Computed values

When W3MoS7Se [#156] is calculated with HSE06@PBE, the calculated minimum direct energy gap is 2.002 eV.
When CaHfS3 [P3m1] is calculated with HSE06, the calculated minimum direct energy gap is 2.356 eV.
We ran LDA on MoSSe [#156] and found that its calculated minimum direct energy gap is 1.143 eV.
We ran GW (G₀W₀@PBE) on Ga6P5As [#25] and found that its calculated minimum direct energy gap is 1.967 eV.
When monoclinic HfO2 (-1.5% biaxial strain parallel to (100), zero out-of-plane strain) is calculated with GW (G₀W₀@PBE), the calculated minimum direct energy gap is 5.621 eV. In the lab, unstrained HfO2 (monoclinic, P21/c) shows a smallest direct gap of 5.61 eV (powder, 300 K, diffuse reflectance).
When θ-Al2O3 is calculated with GGA-PBE, the calculated minimum direct energy gap is 4.732 eV. Experimentally, Al2O3 (α, R-3c) has a band gap of 8.8 eV (300 K).
When ScGe2SbS5 [#156] is calculated with r²SCAN, the calculated minimum direct energy gap is 0.918 eV.
When a two-dimensional crystal of GeSb2S2Te2 (biaxial in-plane strain ε = +0.8%) is calculated with r²SCAN, the calculated minimum direct energy gap is 1.032 eV.
When 3C-SiC [F-43m] is calculated with HSE06, the calculated minimum direct energy gap is 5.829 eV. Experimentally, it has a smallest direct gap of 5.8 eV (3C, X5v-X1c critical point transition, assigned with band calculation, reflectivity).
We ran GW (G₀W₀@PBE) on cubic BaTiO3 [Pm-3m] and found that its calculated minimum direct energy gap is 3.161 eV. Experiment gives it a band gap of 3.41 eV (thermal gap from high-temperature equilibrium conductivity (above 600 C), conductivity minimum vs PO2).
When Si2GeO6 [#21] is calculated with PBE0@PBE, the calculated minimum direct energy gap is 7.392 eV.
When LiSrN [#131] is calculated with HSE06, the calculated minimum direct energy gap is 1.708 eV.
When Ga3AlP2As2 [#8] is calculated with HSEsol, the calculated minimum direct energy gap is 1.823 eV.
When h-BN [#194] (ε_[0001] = -2.4%, uniaxial) is calculated with PBE0@PBE, the calculated minimum direct energy gap is 5.394 eV. In experiments on BN (hexagonal (h-BN), P63/mmc), the smallest direct gap is 6.4 eV (film, 300 K, photocurrent spectroscopy).
We ran HSE06@PBE on GaAlN2 [#156] (ε_[0001] = -1%, uniaxial) and found that its calculated minimum direct energy gap is 4.164 eV.
When PbAl2ZrO6 [#121] is calculated with GGA-PBE, the calculated minimum direct energy gap is 2.859 eV.
When Ba2SrTi3O9 [Cmmm] (+3% biaxial strain in the (001) plane) is calculated with GGA-PBE, the calculated minimum direct energy gap is 1.832 eV.
When Cd2Zn2S3Se [#156] is calculated with SCAN, the calculated minimum direct energy gap is 1.580 eV.
When Cd4ZnSe4Te [#160] (+2% strain along [0001], no Poisson relaxation) is calculated with HSEsol, the calculated minimum direct energy gap is 0.492 eV.
We ran HSE06 on Cs2AgScF6 [#225] (lattice parameters set to Cs2AgGaF6 values) and found that its calculated minimum direct energy gap is 5.992 eV.
We ran GW (G₀W₀@PBE) on LiNbF6 [R-3] and found that its calculated minimum direct energy gap is 9.606 eV.
When Mg2ZrSnO6 [#123] is calculated with HSE06@PBE, the calculated minimum direct energy gap is 2.559 eV.
We ran GGA-PBEsol on Sr3GaNbO7 [#107] (+2% biaxial strain parallel to (001), zero out-of-plane strain) and found that its calculated minimum direct energy gap is 1.033 eV.
We ran HSE06 on La2AlTaO7 [#65] and found that its calculated minimum direct energy gap is 1.991 eV.
When CdZn2S3 [P3m1] (-1.2% uniaxial strain along [1-100]) is calculated with GGA-PBE, the calculated minimum direct energy gap is 1.347 eV.
When ScCuS2 [#156] (under 3 GPa pressure) is calculated with r2SCANh, the calculated minimum direct energy gap is 2.479 eV. As measured, ScCuS2 (P3m1) at ambient pressure has a smallest direct gap of 2.3 eV (optical absorption).
We ran HSE06@PBE on Si3N4 [#227] (lattice parameters set to Ge3N4 values) and found that its calculated minimum direct energy gap is 3.877 eV. Experimentally, unstrained Si3N4 (c (cubic), Fd-3m) has a band gap of 4.8 eV.
We ran GW (G₀W₀@PBE) on K2ClBr [P4/mmm] (at 3 GPa) and found that its calculated minimum direct energy gap is 7.596 eV.
We ran PBEsol0 on ScInO3 [#155] and found that its calculated minimum direct energy gap is 5.209 eV.
We ran GGA-PBEsol on Al5PAs4 [R3m] (-1% biaxial strain in the (0001) plane) and found that its calculated minimum direct energy gap is 2.059 eV.
When trigonal LaSc3B4O12 is calculated with HSEsol, the calculated minimum direct energy gap is 6.534 eV.
When a sheet of Bi2In2SeTe5 is calculated with PBE0@PBE, the calculated minimum direct energy gap is 1.811 eV.